Simulation summary

| Compound | Space group | Case | Theory | Remark | Result | observed |
|---|---|---|---|---|---|---|
| Pd$_{2}$AgZn | Fm-3m | under an applied pressure of 12 GPa | r2SCAN meta-GGA | - | lowest optical phonon at the zone centre (negative if imaginary) 167.6 cm⁻¹ | - |
| ScAlPAs | P-4m2 | - | DFT (PBEsol) | - | mean electron mass 0.47 electron masses | - |
| TiVW$_{2}$N$_{2}$ | Imm2 | - | PET-OMAD-S (machine-learned potential) | - | volume 11.4 Å³ per atom | - |
| SrIn$_{2}$Se$_{4}$ | I422 | - | optB88-vdW | - | elastic Debye temperature 194.6 K | - |
| Na$_{2}$Li$_{2}$ZrO$_{4}$ | C2/m | - | r2SCAN meta-GGA | - | mean electronic relative permittivity 3.073; long-wavelength refractive index (mean over directions) 1.753 | - |
| W$_{2}$PtNi | Pmm2 | - | DFT (PBEsol) | - | resistivity at 300 K 16.8 μΩ cm | - |
| iron thiogallate | P-42m | at the lattice parameters of FeGa$_{2}$Se$_{4}$ | MACE-MPA-0 (machine-learned potential) | without LO-TO splitting | top optical phonon 272 cm⁻¹ | - |
| Mg3BN3 | P4/mmm | +2.4% uniaxial strain along [110] | rSCAN | - | volume 10.7 Å³ per atom | unstrained Mg3BN3 (P63/mmc): volume = 12.46 Å³/atom (diffraction) |